HfZrSnS6 (R-3), on the lattice of HfTiSnS6
functional: PBE0
computed VBM–CBM gap: 2.1 eV

Hf2TiGeO8 (Cmmm)
functional: DD-RSH-CAM
computed VBM–CBM gap: 4.4 eV

Pt4In (Imma)
functional: DFT-HSE06
computed VBM–CBM gap: 0.0 eV

trigonal AgAuCu₃In (P3̄m1), P3̄m1 configuration, 100% heteroatomic pairs
functional: HISS
computed VBM–CBM gap: 0.0 eV

Sc3FeO6 (Cmc21), spins alternating (001) planes
functional: DFT-HSE06
computed VBM–CBM gap: 4.0 eV

4H-Ge (P63/mmc)
functional: DFT-HSE06
computed VBM–CBM gap: 0.5 eV

trigonal Nb₁₀Pb₇ (P3̄1m), biaxially strained by -0.8% in the (0001) plane
functional: HISS
computed VBM–CBM gap: 0.0 eV

tetragonal Au₅Al (P4/mmm), (001) plane strained biaxially by +1.6%, remaining dimensions unchanged
functional: DFT-r2SCAN
computed VBM–CBM gap: 0.0 eV

orthorhombic GdPdAl (Pnma)
functional: PBEsol+U
computed VBM–CBM gap: 0.0 eV

ThCu2Sb2 (P-3m1)
functional: DFT-r2SCAN
computed VBM–CBM gap: 0.0 eV

CS2 (Cmce)
functional: DFT-HSE06
computed VBM–CBM gap: 3.8 eV

cubic Ca₂ScTaO₆ (Fm3̄m), at the lattice parameters of Ca₂ScBiO₆
functional: DD-RSH-CAM
computed VBM–CBM gap: 5.8 eV

monoclinic SrGe₂I₆ (C2/m)
functional: evGW0@r2SCAN
computed VBM–CBM gap: 3.5 eV

trigonal Zr₄S₆SeTe (P3m1)
functional: DFT (LDA)
computed VBM–CBM gap: 0.0 eV

monoclinic CrRu₂Rh₆ (C2/m)
functional: r2SCAN+rVV10
computed VBM–CBM gap: 0.0 eV

monoclinic MnSb₄Se₇ (C2/m), spiral magnetic structure, 120° turn angle
functional: DFT (LDA)
computed VBM–CBM gap: 0.0 eV

monoclinic Au₃Pd₇ (C2/m)
functional: HISS
computed VBM–CBM gap: 0.0 eV

CoPdNi2Si4 (Pm), +3% biaxial strain in the (001) plane
functional: DFT-HSE06
computed VBM–CBM gap: 0.0 eV

tetragonal ZrHf₄Co (P4/mmm), uniaxially strained by -2.4% along [001]
functional: DFT (LDA)
computed VBM–CBM gap: 0.0 eV

InBr (Fm-3m)
functional: DFT-HSE06
computed VBM–CBM gap: 1.9 eV
measured: InBr (Cmcm): band gap = 2.13 eV (an indirect exciton gap, at 2 K, by wavelength-modulated absorption, on a single crystal)

hexagonal Ba₃As₂Sb (P6̄2m)
functional: GW (G0W0@r2SCAN)
computed VBM–CBM gap: 1.1 eV

1T-TiSe₂, uniaxially strained by +0.75% along [11̄00]
functional: HSE06+D3(BJ)
computed VBM–CBM gap: 0.0 eV
measured: unstrained TiSe2 (1T, normal state (1x1x1), P-3m1): band gap = 0.08 eV (300 K, ARPES)

hexagonal Au₅Cu (P6̄2m)
functional: DFT-HSE06
computed VBM–CBM gap: 0.0 eV

rhombohedral LaFCl₂ (R3m), [11̄00] axis strained by +1.5%, remaining dimensions unchanged
functional: B3LYP
computed VBM–CBM gap: 6.3 eV